Computed values

crystal & space group & case & observed & method & remark & result \\
\hline
Pb$_{2}$CdSnTe$_{4}$ & P4mm, #99 & - & - & PET-OMAD-S (machine-learned potential) & - & formation energy -0.31 eV per atom \\
MgZn$_{5}$SSe$_{5}$ & Cm, #8 & - & - & LDA & - & hole effective mass m$_{h}$* harmonically averaged over directions 0.426 m0 \\
33R-SiC & R3m, #160 & under biaxial strain of +1.5% in the (0001) plane & - & MEAM (force field) & - & strain-induced change in total energy 8.412 meV atom⁻¹; ⟨σ$_{∥}$⟩ (tension positive) 8.507 GPa \\
Zr2MoPd & P4/mmm & on the lattice of Ti2MoPd & - & HSE06 & - & calculated electronic band gap 0.00 eV \\
VTaCSe$_{2}$ & P3m1, #156 & under biaxial strain of +1.5% in the (11$\bar{2}$0) plane & - & r2SCAN+D3(BJ) & - & lattice parameter along the a axis 3.258 Å; unit-cell parameter c 9.003 Å; calculated density 8.138 g/cm³; nearest-neighbor distance averaged over all atoms 2.311 Å; smallest first-neighbour distance of selenium 2.504 Å; longest Se–X distance (X = first-shell neighbor) 2.606 Å \\
wurtzite CdTe & - & under biaxial strain of -0.75% in the (11$\bar{2}$0) plane & - & Stillinger-Weber (force field) & - & strain-induced change in total energy 0.680 meV atom⁻¹; ⟨σ$_{∥}$⟩ (tension positive) -0.416 GPa \\
AuRhTe$_{2}$ & R$\bar{3}$m, #166 & - & - & MACE-MPA-0 (machine-learned potential) & without LO-TO splitting & highest phonon wavenumber at q = 0 (without LO–TO splitting) 222 cm⁻¹ \\
ordered In$_{0.5}$Al$_{0.25}$Ga$_{0.25}$P$_{0.75}$As$_{0.25}$ & Cm, #8 & (010) biaxial strain, ε$_{∥}$ = +1%, ε$_{⊥}$ = 0 & - & r2SCAN & doubtful & ε$_{∞}$ (isotropic average) 9.547; directionally averaged long-wavelength refractive index 3.090 \\
CdHg4S2Se3 & Imm2 & - & - & PBEsol & - & calculated electronic band gap 0.00 eV \\
InAlN2 & R-3m & +1.6% biaxial strain in the (11-20) plane & Al0.5In0.5N (alloy, wurtzite, P63mc): optical gap = 2.56 eV (film, sputtered on sapphire, degenerate n-type 10^20-10^21 cm-3, Burstein-Moss shifted) & HSE06 & - & calculated minimum vertical band gap 3.212 eV \\
YIn$_{3}$Sc$_{4}$Te$_{4}$ & I4mm, #107 & - & - & LDA & doubtful: it includes the strain energy of another functional's geometry & formation energy -0.51 eV per atom \\
layered LiCoO2 & R-3m & +3.6% uniaxial strain along [1-100] & unstrained LiCoO2 (R-3m): volume = 8.06 Å³/atom (diffraction) & PET-MAD-S 1.6+D3(BJ) (machine-learned potential) & - & atomic volume 8.0 A^3/atom \\
GeSe & R-3m & +3.6% shear strain between [1-100] and [11-20] & - & r2SCAN+rVV10 & - & nearest-neighbor distance averaged over all atoms 2.521 Å; smallest first-neighbour distance of selenium 2.521 Å; longest Se–X distance (X = first-shell neighbor) 2.578 Å \\
ordered Mo$_{0.5}$W$_{0.5}$SiC$_{2}$ & P3m1, #156 & - & - & r2SCAN & - & atomic volume 11.5 A^3/atom \\
ordered In$_{0.5}$Al$_{2.5}$N$_{2}$P & R3, #146 & - & - & TM & - & hole effective mass m$_{h}$* harmonically averaged over directions 0.778 m0 \\
ordered W$_{1.5}$Mo$_{1.5}$Pt & P$\bar{4}$m2, #115 & - & - & SOGGA & - & atomic volume 15.1 A^3/atom \\